Calculated properties

compound  space group  system  theory  remark  result  measured
AlAg  I41/amd  -  PBEsol  -  basal-plane resistivity due to electron-phonon scattering at 300 K 8.783 uOhm cm; phonon-induced electrical resistivity in the c direction at 300 K 10.88 uOhm cm; e-ph coupling constant 0.482; conduction-electron mean free path at 300 K 9.471 nm  -
ZnCdGeSe4  I-4  +1.2% uniaxial strain parallel to [100]  PBEsol  -  V/N 24.8 Å^3/atom  -
Mg4AuCu  I422  -  SOGGA11  -  formation energy -0.34 eV atom⁻¹  -
Pt3Ag5  R-3m  -  HSE06  doubtful  D(E) averaged from about 0.2 eV below to about 0.2 eV above EF 0.279 states/eV per atom  -
CuAg2SbSe4  I-4  -  PET-MAD-S 1.6 (machine-learned potential)  -  B0 51 GPa  -
Ga2ZnRh6Hf3  Immm  -  r²SCAN  -  average distance from Ga to its 8 nearest neighbors 2.700 Å  -
Pd2Mn  C2/m  -  r2SCAN+rVV10  not the ground state  formation energy -0.43 eV atom⁻¹  -
SnTiS4  P3m1  -1% (0001) biaxial strain  r2SCAN+rVV10  -  calculated band gap 0.60 eV  -
In4NSb3  Cm  -  optB88-vdW  -  D(E) averaged from about 0.2 eV below to about 0.2 eV above EF 0.199 states/eV per atom  -
BaMgAuGa2  Imm2  -  PET-OMat-S (machine-learned potential)  without LO-TO splitting  top zone-centre optical mode 221 cm^-1  -
Te2Se  P63mc  at a pressure of 3 GPa  r2SCAN+D3(BJ)  without LO-TO splitting  top zone-centre optical mode 211 cm^-1  -
MnHgSe2  R3m  -  r²SCAN  not the ground state  lowest zone-center optical phonon frequency (negative if imaginary) 18.08 cm^-1  -
CdPb3STe3  R3m  -  LDA  -  elastic modulus C33 75.05 GPa; elastic modulus C44 28.46 GPa; νH 0.313; polycrystalline longitudinal sound velocity 3.231 km s⁻¹; transverse elastic wave velocity in the polycrystal 1.685 km s⁻¹; Debye temperature ΘD from the average sound velocity 183.4 K  -
RuTi2Si2  C2/m  -  LAK  -  calculated band gap 0.00 eV  -
MgCd4S5  Imm2  -  PBEsol  -  mean clamped-ion dielectric constant 5.781; direction-averaged n(0) 2.404  -
Ni2PdCo  R3m  -1.2% (0001) biaxial strain  PBEsol  -  net magnetization 0.86 Bohr magnetons per atom  -
MgZn2S3  I-4m2  +0.75% shear strain between [001] and [110]  LDA  -  calculated band gap 2.21 eV  -
BeZn4S5  I-4m2  -  PBEsol  -  elastic modulus C13 66.25 GPa; elastic modulus C33 117.2 GPa; elastic modulus C44 52.09 GPa; νH 0.297; polycrystalline longitudinal sound velocity 5.825 km s⁻¹; transverse elastic wave velocity in the polycrystal 3.131 km s⁻¹  -
PtNb3Ta  Cm  -  PET-OMat-S (machine-learned potential)  -  Voigt–Reuss–Hill shear modulus 60.49 GPa; Young's modulus E in the Hill approximation 164.2 GPa; ω_max(Γ) of the simulation cell 233.4 cm^-1; energy relative to the composition-weighted average of Ta4Pt and Nb4Pt in their I4/m forms -0.762 meV atom⁻¹; νH 0.357; polycrystalline longitudinal sound velocity 4.709 km s⁻¹  -
Na4H2O2BrCl  Pm  -3% [010] uniaxial strain, lateral dimensions fixed  HSE06  -  calculated band gap 4.79 eV  -
Ba2GeO4  Ama2  at the lattice parameters of Sr2GeO4  PBEsol  -  low-frequency dielectric constant 11.4  -
2H-SiC  P63mc  -1.6% uniaxial strain parallel to [1-100]  SCAN  -  V/N 10.2 Å^3/atom  unstrained SiC (P63mc): volume = 10.34 Å³/atom (diffraction)
AlGa2N2P  P3m1  -  MS-PBEl  -  V/N 13.9 Å^3/atom  -
Cu3RbTeSe  P3m1  -  DD-PBE0  -  calculated band gap 2.73 eV  -